DFT results

Pb₃I₂Cl₄ [#164]; r²SCAN+rVV10; static dielectric constant 19.3
ZnRh₂Ta [#225]; r²SCAN; formation energy -0.60 eV/atom
Sn₂KSe₄ [#8]; r²SCAN+rVV10; density 4.35 g/cm³; energy above competing phases 17 meV/atom; cohesive energy 3.37 eV/atom; vs experimental value: Sn2KSe4 (monoclinic): density 4.38 g/cm³ (single crystal, calculated from X-ray cell)
CuYTe₂ [#156]; HSE06+D3; calculated band gap 1.06 eV; vs experimental value: CuYTe2 (low-temperature trigonal, P-3m1): band gap 0.6 eV (ceramic)